We ran WC on cubic hafnium zirconium nitride HfZr3N4 in Pm-3m (remark: doubtful: it includes the strain energy of another functional's geometry) and found that its enthalpy of formation is -1.9 eV/atom.

When a neutral tellurium-on-antimony antisite (site 3 of 6) in triclinic Sb2STe2 in P1 (30-atom host supercell, chemical potentials taken from the elemental phases) is calculated with PBE+D3 (remark: doubtful: it includes the strain energy of another functional's geometry), the formation enthalpy is 0.9 eV.

When a neutral zinc vacancy (site 3 of 3) in trigonal mercury zinc selenide HgZnSe2 in P3m1 (supercell of 36 atoms) is calculated with PBEsol, the avg. 1NN radial relaxation around the defect (+ outward, − inward) is -0.051 Å and the largest displacement magnitude among host-lattice atoms is 0.157 Å.

When a neutral oxygen vacancy in wurtzite MgO in P6_3mc (48-site supercell, μ_O at the O-rich limit) is calculated with PBEsol (remark: doubtful: it includes the strain energy of another functional's geometry), the formation enthalpy is 6.2 eV.

When orthorhombic SnSi2Ge3(010) surface in Imm2 (H-passivated thin film, t = 6.1 Å) is calculated with PBE0@PBE, the CBM depth below vacuum is 2.6 eV.

We ran r2SCAN on a neutral carbon vacancy in tetragonal PbGeC2 in P-4m2 (32-atom host supercell, chemical potentials taken from the elemental phases) (remark: doubtful: it includes the strain energy of another functional's geometry) and found that its formation enthalpy is 0.1 eV.

We ran r2SCAN+SOC on the (10-10) surface of TiTaN2 in P-3m1 (7.6 Å film) and found that its near-Fermi-level density of states (DOS, window half-width ≈ 0.2 eV) is 0.536 states/eV per atom.

When the (110) surface of CoAgCu in I4mm (5.5 Å film) is calculated with LDA, the total magnetic moment per atom is 0.5 μB/atom.

We ran PBEsol on a neutral nitrogen-on-aluminum antisite in rhombohedral scandium aluminum nitride ScAlN2 in R-3m (supercell of 28 atoms) and found that its avg. 1NN radial relaxation around the defect (+ outward, − inward) is 0.113 Å and its largest displacement magnitude among host-lattice atoms is 0.231 Å.

When a two-dimensional structure of indium selenide InSe is calculated with PBE+D3(BJ), the calculated Eg is 1.7 eV.

We ran MACE-MPA-0 (machine-learned potential) on trigonal barium calcium gallium phosphide BaCaGa4P4 in P-3m1 and found that its V/N is 23 Å3/atom.

We ran PET-MAD-S 1.6 (machine-learned potential) on Ga3PAs2 in P3m1 and found that its V/N is 22 Å3/atom.

When hexagonal zirconium ruthenium vanadium silicide Zr3Ru3VSi2(10-10) surface in P-62m (t_film = 22.9 Å) is calculated with r2SCAN, the electron work function is 3.4 eV.

We ran PBEsol on HfZrTi3MoN6 in Cm and found that its calculated Eg is 0.0 eV.

When trigonal SnGeSb2 in P-3m1 is calculated with PBE (remark: doubtful: the cell and its end members may not have kept one structure), the mixing enthalpy with respect to P63/mmc GeSb and P63/mmc SnSb is 5.788 meV/atom.

We ran PBEsol on tetragonal Sc2AsPO8 in I-4m2 and found that its enthalpy of formation is -2.7 eV/atom.

When Ge(001) surface (H-passivated thin film, t = 8.5 Å) is calculated with PBE0@PBE, the CBM depth below vacuum is 2.7 eV.

We ran PBE on monoclinic Ga3AlAs2Bi2(010) surface in Cm (t_film = 4.3 Å) and found that its surface energy is 0.3 J/m2.

We ran HSE06 on a neutral Ga vacancy (site 3 of 3) in ScGa3Al2N6 in Cm (36-atom cell) and found that its calculated largest Eg near the Fermi energy is 1.482 eV, its calculated gap between the highest occupied and lowest unoccupied levels is 1.246 eV, its net spin magnetisation per cell is 3 Bohr magnetons and its highest spin magnetic moment among all atomic sites is 0.576 Bohr magnetons.

We ran MACE-MPA-0 (machine-learned potential) on Sr2SnPbO6 in Fm-3m and found that its Voigt–Reuss–Hill shear modulus is 39.25 GPa, its Hill Young's modulus EH is 106.9 GPa, its single-crystal elastic constant C11 is 250.9 GPa, its single-crystal elastic constant C12 is 68.37 GPa, its single-crystal elastic constant C44 is 20.49 GPa and its maximum zone-centre vibrational frequency of the computational cell is 746.0 1/cm.

When rhombohedral cadmium tin phosphide CdSnP2(11-20) surface in R3m (t_film = 8.3 Å) is calculated with vdW-DF-C09 (remark: doubtful: it includes the strain energy of another functional's geometry), the surface energy is 0.7 J/m2.

In experiments on the (10-10) surface of ZnO (P63mc), the ionisation energy is 7.82 eV ((10-10) face). When the (10-10) facet of zinc oxide ZnO (t_film = 5.7 Å) is calculated with PBE0@PBE, the valence band maximum below the vacuum level is 7.8 eV.

We ran PBEsol on monoclinic SnSi3CGe3 in Cm and found that its Voigt–Reuss–Hill shear modulus is 58.09 GPa, its Hill Young's modulus EH is 144.1 GPa, its Poisson's ratio (Hill) is 0.240, its Vickers hardness (empirical model) is 8.772 GPa, its polycrystalline longitudinal sound velocity is 6.055 km/s and its aggregate shear-wave velocity VS is 3.541 km/s.

When a sheet of Ge2SeTe in P21/m (2 layers) is calculated with LDA (remark: doubtful: the cells may differ in a second way, such as a distortion that only some of them made, so their differences needn't come from the stated change), the CBM depth below vacuum is 4.0 eV.

We ran PBEsol on orthorhombic CsCNS(100) surface in Pnma (t_film = 7.9 Å) and found that its CBM depth below vacuum is 1.3 eV.

We ran PBEsol on rhombohedral Pb5S3SeTe(11-20) surface in R3m (t_film = 4.3 Å) and found that its ⟨dNN⟩ is 2.752 Å, its separation of the film's two opposite outermost atomic planes is 2.463 Å and its minimum atomic pair distance r_min is 2.688 Å.

When a (10-10) thin film of barium chloride BaCl2 (thickness ≈ 14 Å, Br substituted for the outermost Cl) is calculated with PBEsol, the valence band maximum below the vacuum level is 6.9 eV.

We ran r2SCAN on a tin atom occupying an aluminum lattice site in trigonal strontium aluminum silicide SrAl2Si2 in P-3m1 (1 out of 12) and found that its energy of substitution is 0.9 eV.

When neutral oxygen at an interstitial site in rhombohedral Ti5C2N3 in R-3m (40-atom host supercell, chemical potentials taken from the elemental phases) is calculated with revTPSS (remark: doubtful: it includes the strain energy of another functional's geometry), the formation enthalpy is 3.1 eV.

We ran MACE-MPA-0+D3(BJ) (machine-learned potential) on monoclinic InGa3Te2SeS in Cm and found that its bulk elastic modulus is 28 GPa.

When a two-dimensional structure of CdI2-type HfS2 (2-layer stack) is calculated with PBE0@PBE, the valence band maximum below the vacuum level is 7.3 eV.

We ran PET-MAD-S 1.6 (machine-learned potential) on rhombohedral PbSiS3 in R3c and found that its single-crystal elastic constant C44 is 5.90 GPa.